r2SCAN+rVV10 run on MnSc₂HfSe₆ (space group P-31c) finished: V/N = 23.6 Å³ per atom
DFT (r2SCAN) run on Sr3TaO5 (space group P3) finished: V/N = 15.9 Å³ per atom
DFT (r2SCAN) run on Fe₃NiP₂ (space group Pmc2₁) finished: V/N = 10.9 Å³ per atom
DFT-PBEsol run on Fe₇Al₈ (space group C222₁) finished: V/N = 12.8 Å³ per atom
DFT (r2SCAN) run on RbLiS (space group P4/nmm) finished: V/N = 23.6 Å³ per atom; vs experiment: volume = 23.67 Å³/atom (diffraction)
DFT (r2SCAN) run on V2ZnSn2 (space group P3m1) finished: V/N = 19.3 Å³ per atom
DFT (r2SCAN) run on BaPdSc₂O₆ (space group P2₁/c) finished: V/N = 13.8 Å³ per atom
DFT (r2SCAN) run on TmSc₃O₆ (space group P-1) finished: V/N = 12.4 Å³ per atom
DFT (r2SCAN) run on Ge₃MoN₄ (space group P6₃) finished: V/N = 19.1 Å³ per atom
r2SCAN+U+rVV10 run on iron antimonate (space group I4₁md) finished: V/N = 11.0 Å³ per atom
DFT (r2SCAN) run on TiCu₃Si₃ (space group C2/m) finished: V/N = 13.0 Å³ per atom
r2SCAN+rVV10 run on K₂Pt₃HfTe₂S₄ (space group C2/m) finished: V/N = 24.7 Å³ per atom
r2SCAN+U+rVV10 run on NiZrSnO₆ (space group P2₁2₁2) finished: V/N = 11.0 Å³ per atom
r2SCAN+U+rVV10 run on VSbO₄Se (space group P1) finished: V/N = 14.2 Å³ per atom
DFT (r2SCAN) run on Th₂WSiN₆ (space group R-3) finished: V/N = 11.5 Å³ per atom
DFT (r2SCAN) run on In₃Ti₂N₅ (space group P3) finished: V/N = 13.7 Å³ per atom